First-principles data

When Cd2SnGeAs4 in P1 is calculated with DFT-LDA, the V/N is 26.0 Å3/atom.
When K2HN in R3m is calculated with DFT (PBE), the V/N is 21.6 Å3/atom.
We ran DFT (PBEsol) on Hf5N5O2 in C2/m (uniaxial strain ∥ [010]: -0.5%) and found that its V/N is 11.3 Å3/atom.
We ran DFT (PBEsol) on Ga2ScAlO6 in R3 and found that its V/N is 9.9 Å3/atom.
When wurtzite CdO (biaxially strained by +2% in the (0001) plane) is calculated with r2SCAN meta-GGA, the V/N is 16.0 Å3/atom. When unstrained CdO (Fm-3m) is measured, the volume is 12.95 Å³/atom (diffraction).
When ordered Ga0.625Al0.375Se in P3m1 (biaxially strained by +1% in the (0001) plane) is calculated with r2SCAN+D3(BJ), the V/N is 25.0 Å3/atom.
When HfGeO4 in P-42_1m (biaxially strained by +2.4% in the (001) plane) is calculated with DFT (PBEsol), the V/N is 11.2 Å3/atom. In the lab, unstrained HfGeO4 (I41/a) shows a volume of 10.34 Å³/atom (diffraction).
When BaSc2NbO6 in R32 is calculated with MACE-MPA-0 (machine-learned potential), the V/N is 13.8 Å3/atom.
We ran revTPSS on CrSi2-type WAl2 in P6222 and found that its V/N is 15.1 Å3/atom.
We ran vdW-DF-cx on WMoO6 in P4/mmm (at 8 GPa) and found that its V/N is 13.5 Å3/atom.
We ran EAM (force field) on Ni3Fe in R-3m and found that its V/N is 11.1 Å3/atom. In experiments on Ni3Fe (Pm-3m), the volume is 11.14 Å³/atom (diffraction).
We ran GFN1-xTB (tight binding) on Al2GaP2As in P3m1 and found that its V/N is 21.9 Å3/atom.
When In6AlAs7 in Cm (uniaxial strain ∥ [100]: -1.6%) is calculated with MACE-MPA-0 (machine-learned potential), the V/N is 28.6 Å3/atom.
When SnSi5C3Ge3 in P3m1 (-0.5% uniaxial strain along [0001]) is calculated with DFT (PBE), the V/N is 16.7 Å3/atom.
When ordered Mg0.5Zn0.5O in Cm is calculated with PET-OMat-S (machine-learned potential), the V/N is 12.3 Å3/atom.
We ran PET-OMat-S (machine-learned potential) on Ni3Cu3Sn2 in Pm and found that its V/N is 13.6 Å3/atom.
We ran MACE-MPA-0 (machine-learned potential) on TiW in P4/mmm and found that its V/N is 16.2 Å3/atom.
We ran DFT (PBE) on MnCoPt3Ni3 in P-4m2 and found that its V/N is 13.2 Å3/atom.
We ran DFT-LDA on Ga5Al3As4Sb4 in Cm (-1% uniaxial strain along [100]) and found that its V/N is 24.9 Å3/atom.
When Pt2Ni2GeSi3 in Pm is calculated with MACE-MPA-0 (machine-learned potential), the V/N is 14.1 Å3/atom.
We ran PBE+D3(BJ) on ordered Ti0.5Zr0.5S2 in P-3m1 (biaxially strained by +2.4% in the (0001) plane) and found that its V/N is 20.6 Å3/atom.
When CdZnTi2O6 in R3 (biaxially strained by -0.5% in the (0001) plane) is calculated with MACE-MPA-0 (machine-learned potential), the V/N is 11.4 Å3/atom.
When PbZrO2Se in P4/mmm (2.5 GPa) is calculated with MACE-MPA-0 (machine-learned potential), the V/N is 19.3 Å3/atom.
We ran CHGNet 0.3.0 (machine-learned potential) on Ruddlesden-Popper Sr2TiO4 in I4/mmm and found that its V/N is 14.0 Å3/atom. As measured, it has a volume of 13.58 Å³/atom (diffraction).
We ran DFT (PBE) on Pt3GeSi in Cmcm (biaxially strained by -3% in the (001) plane) and found that its V/N is 15.5 Å3/atom.
When ZrNb2TaSi8 in C222 (biaxially strained by +1.2% in the (001) plane) is calculated with r2SCAN meta-GGA, the V/N is 15.3 Å3/atom.
When FeAuSi2 in Pmn2_1 is calculated with PET-OMat-S (machine-learned potential), the V/N is 14.3 Å3/atom.
We ran DFT (PBEsol) on Co3C in Pnma (-1.2% uniaxial strain along [100]) and found that its V/N is 8.7 Å3/atom.
When anatase (TiO2) (uniaxial strain ∥ [001]: -2.4%) is calculated with PET-MAD-S 1.6 (machine-learned potential), the V/N is 11.2 Å3/atom. In the lab, unstrained TiO2 (I41/amd) shows a volume of 11.35 Å³/atom (298 K, diffraction).
When InBNP in P3m1 is calculated with DFT (PBE), the V/N is 14.1 Å3/atom.
We ran DFT (PBEsol) on FePtB2 in Pmc2_1 and found that its V/N is 9.1 Å3/atom.
When NbMoN2 in P3m1 (at 12 GPa) is calculated with PET-MAD-S 1.6 (machine-learned potential), the V/N is 11.9 Å3/atom.